Simulation summary

According to PBEsol, Ga4PAs2Sb (P-42m) has an elastic stiffness c44 of 51.33 GPa, a Poisson's ratio (Voigt–Reuss–Hill average) of 0.249, a Vickers hardness predicted by an empirical model of 6.145 GPa, a vL (polycrystal) of 4.854 km s⁻¹, a polycrystalline shear wave velocity of 2.807 km s⁻¹ and an elastic Debye temperature θD of 324.5 K.
At the PBEsol level, Ag₂ZnSiS₄ (I-42m, no. 121) shows a formation enthalpy of -0.49 eV atom⁻¹.
At the HSE06 level, MgTiGa₂ (P4/mmm, no. 123) shows a bulk elastic modulus of 94 GPa.
According to r2SCAN, PdPtNi₂GeSi (P4mm, no. 99) (-2.4% uniaxial strain along [110], other dimensions held) has a density of states within about 0.2 eV of the Fermi energy of 0.165 states/eV per atom, a strain-induced change in total energy of 8.014 meV/atom and a uniaxial stress (tension positive) of -8.518 GPa.
At the r2SCAN level, ordered Ga₀.₂Al₀.₈N (I4/m, no. 87) shows an a-axis lattice constant of 6.446 Å, a lattice parameter c of 4.073 Å, a calculated density of 4.860 g/cm3, an average nearest-neighbor distance of 2.010 Å, a shortest center-to-vertex distance in the N coordination polyhedron of 2.003 Å and a d_max from N to its first coordination shell of 2.081 Å.
At the GFN1-xTB (tight binding) level, ZrSe₃ (P2₁/m, no. 11) shows a mean atomic volume of 22.0 Å^3/atom. In the lab, it shows a volume of 23.74 Å³/atom (diffraction).
At the M06-SX level, YPt2Zn (I4/mmm) shows a density of states within about 0.2 eV of the Fermi energy of 0.240 states/eV per atom and an average Fermi velocity of 9.619 10⁵ m/s.
According to PBEsol, ZrTi3Se8 (Cm) has a Zr–neighbour distance averaged over the 7 closest atoms of 2.719 Å and a Ti–neighbour distance averaged over the 7 closest atoms of 2.634 Å.
At the PBEsol level, Al₂Ga₃N₄P (Imm2, no. 44) shows a bulk elastic modulus of 157 GPa.
At the PET-OMat-S (machine-learned potential) level, Cu₂ZnSiSe₂Te₂ (C2, no. 5) shows a lowest optical phonon frequency at Γ (imaginary shown as negative) of 53.62 1/cm.
At the BEEF-vdW level, Sc₃Sb₂Te (Immm, no. 71) shows a mean atomic volume of 25.9 Å^3/atom.
At the HSE06 level, Hf₂Pd (I4/mcm, no. 140) (remark: doubtful: it includes the strain energy of another functional's geometry) shows a formation enthalpy of -0.48 eV atom⁻¹.